Simulation summary

1. AgGeP2 (space group I-42d): r²SCAN+SOC density of states within about 0.2 eV of the Fermi energy 0.520 states/eV per atom
2. ordered Mg0.5Zn0.5O (space group P4/mmm), uniaxial [110] strain of +0.5%: r²SCAN computed min. direct gap 3.645 eV; vs experimental value: Mg0.5Zn0.5O (alloy, P63mc): band gap 4.5 eV (film)
3. TeSe2 (space group C2), uniaxial [010] strain of -0.8%: optB86b-vdW (remark: doubtful: it relaxed to a cell whose proportions differ from the given one's by over 8%) computed min. direct gap 0.239 eV
4. η-AuSn4 (space group Ccce), -0.8% uniaxial strain along [001]: PET-OMat-S (machine-learned potential) cell volume per atom 26.4 Å³ per atom; vs experimental value: unstrained AuSn4 (Aea2): volume 24.84 Å³/atom (diffraction)